First-principles data

Crystal	Symmetry	Case	Method	Remark	V/N [A^3/atom]	experiment
Ag2Zn3Al3	R32	-	DFT-r2SCAN	-	16	-
RuCuC5N6O	I4mm, #107	-	DFT-PBEsol	-	21	-
Mn3NP	Cmcm, #63	spins ferromagnetic	r²SCAN+rVV10	-	11	-
CaFe4Sb12	Im-3, #204	spins alternating (110) planes	DFT-PBEsol	-	22	-
ScInSi2O7	Imma	-1% biaxial strain in the (001) plane	DFT-PBEsol	-	9	-
TaW3Pt2	Cmmm	-	DFT (LDA)	-	15	-
MgCd3O4	Pmmm	-1.5% biaxial strain in the (001) plane	DFT-r2SCAN	-	12	-
PtNi2Cu3	Amm2	-	DFT-PBEsol	-	12	-
LiNa2F6	P321	-	SevenNet-0 (machine-learned potential)	-	12	-
Ba2AgIn2O6	C2/m, #12	-	WC	-	20	-
GaB3N2P2	Pm, #6	-	PET-MAD-S 1.6 (machine-learned potential)	-	12	-
B2 TiNi	-	-	MS0	-	13	TiNi (P21/m): volume = 13.69 Å³/atom (diffraction)
W	Im-3m, #229	-	DFT-PBEsol	doubtful	16	volume = 15.85 Å³/atom (298 K, diffraction)
CsBe4As3	P4/mmm, #123	-3% uniaxial strain along [001]	mBEEF	-	19	-
C2CdN2Se2	P2_1/c, #14	-	r²SCAN+D3(BJ)	-	20	-
Sc3InGa2Al4Sb10	C2, #5	-	DFT-r2SCAN	-	32	-
C5H4N2Se2	P2_1/m, #11	-	rVV10	-	12	-
Y3NiIn5	P-62m, #189	-	DFT-HSE06	-	23	-
Sb2S3	R-3c, #167	-	r²SCAN-L	-	28	Sb2S3 (Pnma): volume = 24.36 Å³/atom (diffraction)
ordered InSe0.5S0.5	P-6m2, #187	-	r²SCAN+D3(BJ)	-	28	-
PtS2F2	C2/m, #12	-	r²SCAN+rVV10	-	19	-
NiAl4	I4/m, #87	+2.4% biaxial strain in the (001) plane	DFT-r2SCAN	-	15	-
ordered HgSe0.75Te0.25	R3m, #160	+2% biaxial strain in the (0001) plane	Stillinger-Weber (force field)	-	30	-
ZrPt2S2Se4	Cm, #8	-	PET-OMat-S+D3(BJ) (machine-learned potential)	-	21	-